Simulation summary

With HSE06@PBE, we obtain for a rhombohedral GeTe(11-20) slab (10.4 Å film) an ionisation energy of 5.0 eV. With r²SCAN, we obtain for the (11-20) surface of Al3BiAsSb [P3m1] (6.4 Å film) a calculated Eg of 0.3 eV. With rVV10, we obtain for Mo2WNbTe8 [P-6m2] an E_f of -0.2 eV/atom. With DFT-LDA, we obtain for a (111)-oriented slab of Fe (about 8 Å thick) a magnetic moment per atom of 2.6 Bohr magnetons per atom. With GGA-PBE, we obtain for YScAlN3 [Imm2] a V/N of 12 Å³/atom. With MACE-MPA-0 (machine-learned potential), we obtain for Hf3Zr2C2N3 [R3m] a bulk elastic modulus of 273 GPa. With GGA-PBE, we obtain for the point defect Zn_Au in Au3K3Sb2 [R-3m] (1 in 12) (remark: doubtful) a substitution energy E_sub of 0.7 eV. With GGA-PBE, we obtain for an ordered Ge0.5Si0.5O2(100) slab [Cmmm] (12.1 Å film) an E_vac − E_CBM of 5.2 eV. With r²SCAN, we obtain for NbYLa2O7 [Ama2] (remark: doubtful) an average electron effective mass of 1.69 mₑ. With PBE+D3(BJ), we obtain for a LaCsNF(11-20) slab [R3m] (7.7 Å film) an ionisation energy of 2.0 eV. Calculations on the (110) surface of B2 ScAg [Pm-3m] (7.2 Å film) with GGA-PBEsol yield a workfunction of 3.6 eV. Calculations on a ZnO(10-10) slab (8.5 Å film) with GGA-PBE yield an ionisation energy of 5.8 eV. When it is measured, the ionisation energy is 8 eV ((10-10) face). With DFT-LDA, we obtain for WRbCs3SeO6 [P3] (remark: doubtful) a directionally averaged hole effective mass (harmonic mean) of 1.078 mₑ. With rev-vdW-DF2, we obtain for a two-dimensional structure of WSSe [Imm2] (2 layers) an ionisation energy of 5.3 eV. With DFT-LDA, we obtain for the point defect Hf_Mn^× in HfMnO3 [R3c] (40-atom cell) (remark: doubtful: the moment doesn't fit the electron count, so bands are partly filled on this k-mesh) a total magnetization of the cell of 3.484 μB and a maximum site-projected spin moment of 3.678 μB. With SevenNet-0 (machine-learned potential), we obtain for SnHfGe2Si4O16 [C2] a shear modulus (VRH average) of 22.34 GPa, a VRH-averaged elastic modulus E of 43.02 GPa, an ω_max(Γ) of the simulation cell of 1067 cm-1 and an excess enthalpy over a mechanical mixture of C2 SnGeSi2O8 and C2 HfGeSi2O8 of 0.178 meV per atom. With DFT-LDA, we obtain for a PtTe2(10-10) slab [P-3m1] (3.5 Å film) (remark: doubtful: it includes the strain energy of another functional's geometry) a surface energy per unit area of 0.5 J m-2. Calculations on Sc2InGaO6 [R3] with RPBE (remark: doubtful: it includes the strain energy of another functional's geometry) yield an E_f of -2.4 eV/atom. With SevenNet-l3i5+D3(BJ) (machine-learned potential), we obtain for Ga3In3S2Se4 [Cm] a V/N of 26 Å³/atom. Calculations on an ordered SrHf0.5Zr0.5O3(100) slab [I4/m] (5.8 Å film) with GGA-PBE (remark: doubtful) yield a calculated Eg of 3.6 eV. Calculations on a NiPtV(100) slab [Imm2] (5.3 Å film) with GGA-PBEsol yield an electronic density of states near the Fermi level (within about 0.2 eV) of 1.604 states/eV per atom. Calculations on ScYLa2O6 [Pm] with MACE-MPA-0 (machine-learned potential) yield a shear modulus (VRH average) of 35.92 GPa, a VRH-averaged elastic modulus E of 93.49 GPa, an ω_max(Γ) of the simulation cell of 560.9 cm-1, a polycrystalline Poisson's ratio ν (Hill average) of 0.302, a longitudinal wave velocity of the polycrystalline aggregate of 5.039 km/s and an isotropic aggregate VS of 2.686 km/s. Calculations on a SnFe3(110) slab [Fm-3m] (8.4 Å film) with GGA-PBEsol yield a workfunction of 4.6 eV. Calculations on the (110) surface of BiNbTe4 [Imma] (11.4 Å film) with GGA-PBEsol yield a workfunction of 5.0 eV. Calculations on the point defect V_Nb^× in ordered KTa0.5Nb0.5O3 [Fm-3m] (40-atom cell) with GGA-PBEsol yield a total magnetization of the cell of 5 μB and a maximum site-projected spin moment of 0.512 μB. With GGA-PBEsol, we obtain for Ba3B6Sn2O16 [P-1] (remark: doubtful) a directionally averaged hole effective mass (harmonic mean) of 4.831 mₑ. Calculations on an ordered Mg0.5Zn0.5O(11-20) slab [P3m1] (4.9 Å film) with HSE06@PBE yield an ionisation energy of 7.1 eV. With r²SCAN, we obtain for zinc-blende ScN a calculated widest band gap in the vicinity of the Fermi level of 2.829 eV and a calculated energy of the lowest unoccupied state relative to the highest occupied state of 2.829 eV. In experiments on ScN (Fm-3m), the band gap is 0.9 eV. With WC, we obtain for an ordered In0.5Al0.5P0.5As0.5(11-20) slab [R3m] (8.1 Å film) an ionisation energy of 5.3 eV. With PBEsol0, we obtain for ScGe2SbS5 [P3m1] a calculated direct gap Eg,dir of 1.593 eV. With DFT-LDA, we obtain for marcasite-type OsSb2 a calculated Eg of 0.3 eV. When it is measured, the band gap is 0.2 eV. With DFT-LDA, we obtain for the (100) surface of ZrO2 [Pca21] (10.5 Å film) (remark: doubtful: it includes the strain energy of another functional's geometry) a surface energy per unit area of 1.7 J m-2. Measurements on ZrO2 (monoclinic, P21/c) find a mean surface energy of 2.9 J/m² (surface enthalpy, hydrated surface, averaged over facets, calorimetry on nanoparticles).